Q: What does LDA give for ScAl3N4 (P3m1) ((0001) in-plane biaxial strain of -0.5%)?
A: The V/N is 11.0 Å^3/atom.

Q: What does PBEsol give for Hf2MnFeRu4 (I4/mmm) (on the lattice of Ta2MnFeRu4)?
A: The total magnetic moment per atom is 0.88 μB/atom.

Q: What does LC-ωPBE give for CrVO4-type GaPO4?
A: The computed minimum direct energy gap is 11.49 eV.
Measurements on GaPO4 (P3121) find a band gap of 7.1 eV.

Task: estimate the HSE06 result for LaAu2AgZn2 (P-3m1) (in the SrAu2AgZn2 lattice).
Answer: mean density of states in a window of roughly ±0.2 eV centred on E_F 0.516 states/eV per atom

Task: estimate the rSCAN result for Ba2AuAs (Fm-3m).
Answer: computed energy gap 0.75 eV

Q: What does PBEsol give for Au2Ga2Sn (P-3m1)?
A: The V/N is 20.6 Å^3/atom.

Task: estimate the HSE06 result for Sc3Pd2Ni (P4/mmm).
Answer: lowest zone-center optical phonon frequency (negative if imaginary) 75.93 cm-1

Q: What does PBEsol give for Hf2Ti2O (P4/mmm)?
A: The V/N is 15.6 Å^3/atom.

Q: What does SevenNet-l3i5 (machine-learned potential) give for Cs3CuF6 (P-1) (under 4 GPa) (remark: doubtful)?
A: The V/N is 19.2 Å^3/atom.

Q: What does r2SCAN give for full-Heusler MnCo2Sb?
A: The mean density of states in a window of roughly ±0.2 eV centred on E_F is 0.195 states/eV per atom, the Fermi-surface average of v_F is 8.206 10⁵ m/s, the spin polarization P close to the Fermi level is 99.80 % and the largest single-site spin moment (m_max) is 3.667 μB.

Task: estimate the HSE06 result for Cd2Zn3S2Te3 (R3m) ((0001) in-plane biaxial strain of +1.6%).
Answer: lowest zone-center optical phonon frequency (negative if imaginary) 27.03 cm-1

Q: What does PET-OMAD-S (machine-learned potential) give for PtCoO2 (R-3m)?
A: The V/N is 10.1 Å^3/atom.

Task: estimate the Hartree-Fock result for MgAl2Se4 (I-42m).
Answer: computed minimum direct energy gap 9.414 eV

Q: What does r2SCAN give for HfMo2SiC4 (P3m1) (in the TiMo2SiC4 lattice)?
A: The avg. NN distance r_NN is 1.974 Å and the mean Hf-site bond distance (CN = 4) is 2.106 Å.

Q: What does GW (G0W0 from PBEsol) give for ScCu3In2O6 (P-3m1)?
A: The computed energy gap is 1.60 eV.

Task: estimate the GFN1-xTB (tight binding) result for Al8P3As4Sb (Pm).
Answer: V/N 21.9 Å^3/atom

Q: What does PET-MAD-S 1.6 (machine-learned potential) give for Ti (P6/mmm) (uniaxial [1-100] strain of -2.4%)?
A: The energy relative to the unstrained structure is 4.376 meV per atom and the axial stress under uniaxial loading (tensile positive) is -3.436 GPa.

Task: estimate the HSE06 result for Na3InI3Cl3 (P1).
Answer: computed energy gap 2.69 eV

Q: What does HISS give for Hf4PtZn (Cmmm)?
A: The V/N is 19.6 Å^3/atom.

Q: What does r2SCAN give for Ta10SiGe (C2/m)?
A: The formation energy per atom is -0.13 eV per atom.

Task: estimate the SCAN result for Cs2WBr6 (Fm-3m) (remark: doubtful: a missing or small moment may come from starting with too little spin, or none).
Answer: computed energy gap 0.00 eV

Task: estimate the HSE06 result for Ag2InGaTe4 (I-4) (at 2 GPa).
Answer: relative volume variation -4.181 %

Task: estimate the rSCAN result for GaAl4N2P3 (I-4m2) (-3.6% biaxial (001) strain at constant perpendicular cell length).
Answer: computed energy gap 0.00 eV

Task: estimate the PBEsol result for Ti3Mo3Au2 (R32).
Answer: formation energy per atom -0.22 eV per atom